Formula & Space group & System & Theory & Remark & IP [eV] & observed \\
\hline
Sr$_2$N$_2$Cl & C2/c, no. 15 & (010) face, t$_{film}$ = 8.1 Å & DFT (LDA) & - & 1.6 & - \\
CaI$_2$ & R$\bar{3}$m, no. 166 & 2D slab, 1-layer slab & DFT-PBEsol & - & 6.7 & - \\
LiInSe$_2$ & R$\bar{3}$m, no. 166 & (10$\bar{1}$0) face, t$_{film}$ = 6.7 Å & mBEEF & - & 6.3 & - \\
BiSbTe$_2$Se & - & 2D slab & DFT (r2SCAN) & - & 5.5 & - \\
ceria (CeO$_2$) & Fm$\bar{3}$m, no. 225 & (111) face, t$_{film}$ = 15.6 Å & DFT (r2SCAN) & - & 6.6 & CeO2 (Fm-3m): ionisation energy = 7.7 eV (film, (111) face, photoelectron spectroscopy) \\
MgBe$_2$P$_2$ & P$\bar{3}$m1, no. 164 & (11$\bar{2}$0) face, t$_{film}$ = 10.9 Å & HSEsol & - & 5.1 & - \\
InSbO3 & R3m & (11-20) surface, 11.9 Å film & DFT (r2SCAN) & doubtful: the cells may differ in a second way, such as a distortion that only some of them made, so their differences needn't come from the stated change & 6.9 & - \\
ThZrTiO$_6$ & Cm, no. 8 & (010) face, t$_{film}$ = 7.8 Å & DFT-PBEsol & - & 6.1 & - \\
RbTlCdSe$_2$ & C2/m, no. 12 & (010) face, t$_{film}$ = 4.4 Å & DFT (r2SCAN) & - & 4.1 & - \\
Ba$_2$N$_2$F & C2/c, no. 15 & (010) face, t$_{film}$ = 8.2 Å & DFT (r2SCAN) & - & 1.2 & - \\
Na$_2$UO$_3$ & C2/m, no. 12 & (010) face, t$_{film}$ = 5.1 Å & hybrid DFT (HSE06) & - & 2.6 & - \\
FrAgS & Cmcm, no. 63 & (100) face, t$_{film}$ = 10.7 Å & HSE12 & - & 4.9 & - \\
Sn$_4$TeS$_7$ & - & 2D slab & r2SCAN+D3(BJ) & doubtful & 6.6 & - \\
LiPoO2Br & P21/m & (010) surface, 4.1 Å film & DFT-PBEsol & - & 6.7 & - \\
MgHgI$_2$ & - & thin film exposing the (11$\bar{2}$0) face, ca. 8 Å thick, in the ordered crystal's own setting, outermost I sites occupied by Br & rVV10 & - & 5.4 & - \\
YGaN$_2$ & P3m1, no. 156 & (11$\bar{2}$0) face, t$_{film}$ = 3.5 Å & vdW-DF & - & 3.6 & - \\
K$_2$CdSiTe$_4$ & - & thin film exposing the (100) face, ~13 Å thick, indexed on the ordered crystal's axes & HSE12s & - & 5.8 & - \\
CdO & Pm$\bar{3}$n, no. 223 & (110) face, t$_{film}$ = 8.8 Å & N12 & - & 5.4 & - \\
CaPb$_2$Te$_3$ & P$\bar{3}$m1, no. 164 & (11$\bar{2}$0) face, t$_{film}$ = 11.3 Å & r2SCAN+SOC & - & 4.6 & - \\
Li$_2$TlCl$_3$ & Immm, no. 71 & (010) face, t$_{film}$ = 7.7 Å & HISS & - & 7.4 & - \\
CaBi$_2$F$_8$ & - & thin film exposing the (100) face, ~8 Å thick, indexed on the ordered crystal's axes & hybrid DFT (HSE06) & - & 9.3 & - \\
MgCdHgTe$_3$ & Cm, no. 8 & (010) face, t$_{film}$ = 6.9 Å & DFT (r2SCAN) & - & 5.5 & - \\
SrTcO$_3$ & C2/m, no. 12 & (001) face, t$_{film}$ = 8.2 Å & DFT-PBEsol & - & 4.0 & - \\
ScSeS & P$\bar{1}$, no. 2 & (100) face, t$_{film}$ = 14.9 Å & HSE12 & - & 5.2 & - \\
HgZn$_2$Te$_3$ & Imm2, no. 44 & (010) face, t$_{film}$ = 13.2 Å & HISS+SOC & - & 5.5 & - \\
GdCuO$_3$ & Pnma, no. 62 & (100) face, t$_{film}$ = 12.5 Å & DFT-PBEsol & - & 5.6 & - \\
CaAuBiSe$_3$ & P2$_1$/m, no. 11 & (001) face, t$_{film}$ = 9.5 Å & hybrid DFT (HSE06) & - & 5.6 & - \\
monoclinic Cu$_2$SiS$_3$ & - & (010) face, t$_{film}$ = 16.6 Å & MGGAC & - & 5.6 & - \\
YBiO$_4$ & P2/c, no. 13 & (001) face, t$_{film}$ = 10.9 Å & DFT-PBEsol & - & 7.3 & - \\
CuAsSe2 & - & (100) film, about 8 Å thick (on the ordered crystal's own axes), with P for the outermost As & MS0 & - & 5.2 & - \\
NaLi$_2$Sb & Fm$\bar{3}$m, no. 225 & (110) face, t$_{film}$ = 21.5 Å & hybrid DFT (HSE06) & - & 4.0 & - \\
V$_2$Cr$_2$GaSe$_8$ & Imm2, no. 44 & (110) face, t$_{film}$ = 15.1 Å & DFT (r2SCAN) & - & 5.4 & - \\